{"compound": "MgZr2Rh", "space_group": "P4mm", "method": "PET-OMAD-S (machine-learned potential)", "remark": "without LO-TO splitting", "highest phonon wavenumber at q = 0 (without LO–TO splitting) [1/cm]": 280}
{"compound": "cadmium orthosilicate", "space_group": "P-3m1", "method": "DFT-PBEsol", "remark": "without LO-TO splitting", "highest phonon wavenumber at q = 0 (without LO–TO splitting) [1/cm]": 893}
{"compound": "IrPSe", "space_group": "Pmn21", "method": "DFT-PBEsol", "remark": "without LO-TO splitting", "highest phonon wavenumber at q = 0 (without LO–TO splitting) [1/cm]": 463}
{"compound": "CuCdAs", "space_group": "P63mc", "method": "DFT-r2SCAN", "remark": "without LO-TO splitting", "highest phonon wavenumber at q = 0 (without LO–TO splitting) [1/cm]": 203}
{"compound": "ordered SrZr0.5Ti0.5O3", "space_group": "C2/m", "system": "(001) biaxial strain, ε = -0.8%", "method": "DFT-r2SCAN", "remark": "without LO-TO splitting", "highest phonon wavenumber at q = 0 (without LO–TO splitting) [1/cm]": 827}
{"compound": "Hg2Cd4SeTe5", "space_group": "P3m1", "method": "DFT-r2SCAN", "remark": "without LO-TO splitting", "highest phonon wavenumber at q = 0 (without LO–TO splitting) [1/cm]": 165}
{"compound": "Na2BiInS4", "space_group": "P2/m", "method": "DFT-PBEsol", "remark": "without LO-TO splitting", "highest phonon wavenumber at q = 0 (without LO–TO splitting) [1/cm]": 274}
{"compound": "Cd4MgZnSe5Te", "space_group": "Cm", "system": "(001) in-plane biaxial strain of -3%, no out-of-plane cell relaxation", "method": "PET-OMat-S (machine-learned potential)", "remark": "without LO-TO splitting", "highest phonon wavenumber at q = 0 (without LO–TO splitting) [1/cm]": 310}
{"compound": "ordered Mg0.25Zn0.75O", "space_group": "Cmcm", "method": "DFT-PBEsol", "remark": "without LO-TO splitting", "highest phonon wavenumber at q = 0 (without LO–TO splitting) [1/cm]": 590}
{"compound": "CdY2Ag", "space_group": "P4/mmm", "system": "cell parameters taken from MgY2Ag", "method": "DFT-HSE06", "remark": "without LO-TO splitting", "highest phonon wavenumber at q = 0 (without LO–TO splitting) [1/cm]": 144}
{"compound": "BaAgAuTe2", "space_group": "Cmme", "method": "DFT-PBEsol", "remark": "without LO-TO splitting", "highest phonon wavenumber at q = 0 (without LO–TO splitting) [1/cm]": 196}
{"compound": "LiLa2AuO2S2", "space_group": "P-4m2", "method": "DFT-PBEsol", "remark": "without LO-TO splitting", "highest phonon wavenumber at q = 0 (without LO–TO splitting) [1/cm]": 460}
{"compound": "Sr2Zn2OSe2F2", "space_group": "I4/mmm", "method": "SevenNet-l3i5 (machine-learned potential)", "remark": "without LO-TO splitting", "highest phonon wavenumber at q = 0 (without LO–TO splitting) [1/cm]": 345}
{"compound": "ordered In0.5Ga0.5S", "space_group": "I4/mcm", "method": "PET-OMAD-S (machine-learned potential)", "remark": "without LO-TO splitting", "highest phonon wavenumber at q = 0 (without LO–TO splitting) [1/cm]": 384}
{"compound": "CsRbPdH4", "space_group": "Pmmm", "method": "DFT-PBEsol", "remark": "without LO-TO splitting", "highest phonon wavenumber at q = 0 (without LO–TO splitting) [1/cm]": 1842}
{"compound": "ordered Sr0.25Ca0.75Ge", "space_group": "Cm", "system": "-1% uniaxial strain parallel to [100]", "method": "PET-OMAD-S (machine-learned potential)", "remark": "without LO-TO splitting", "highest phonon wavenumber at q = 0 (without LO–TO splitting) [1/cm]": 212}
{"compound": "PdSnBi2", "space_group": "Cmmm", "system": "on the lattice of PdSnSb2", "method": "DFT (LDA)", "remark": "without LO-TO splitting", "highest phonon wavenumber at q = 0 (without LO–TO splitting) [1/cm]": 200}
{"compound": "Hg7SeTe6", "space_group": "R3m", "method": "PET-OMAD-S (machine-learned potential)", "remark": "without LO-TO splitting", "highest phonon wavenumber at q = 0 (without LO–TO splitting) [1/cm]": 160}
{"compound": "Cd5SSe3Te", "space_group": "R3m", "method": "DFT-r2SCAN", "remark": "without LO-TO splitting", "highest phonon wavenumber at q = 0 (without LO–TO splitting) [1/cm]": 275}
{"compound": "Sc4Y3N7", "space_group": "Immm", "method": "PET-OMat-S+D3(BJ) (machine-learned potential)", "remark": "without LO-TO splitting", "highest phonon wavenumber at q = 0 (without LO–TO splitting) [1/cm]": 623}
{"compound": "Ag8CuNi", "space_group": "Cmmm", "system": "(001) biaxial strain, ε = +3%", "method": "DFT-r2SCAN", "remark": "without LO-TO splitting", "highest phonon wavenumber at q = 0 (without LO–TO splitting) [1/cm]": 195}
{"compound": "IrPdCuGa", "space_group": "F-43m", "system": "at 10 GPa", "method": "DFT-PBEsol", "remark": "without LO-TO splitting", "highest phonon wavenumber at q = 0 (without LO–TO splitting) [1/cm]": 237}
{"compound": "rhombohedral potassium niobate", "method": "DFT-PBEsol", "remark": "without LO-TO splitting", "highest phonon wavenumber at q = 0 (without LO–TO splitting) [1/cm]": 568, "experiment": "highest zone-centre phonon = 600 cm⁻¹ (A1(TO) frequency)"}
{"compound": "SrLaPt2Ge6", "space_group": "Amm2", "method": "PET-OMat-S (machine-learned potential)", "remark": "without LO-TO splitting", "highest phonon wavenumber at q = 0 (without LO–TO splitting) [1/cm]": 241}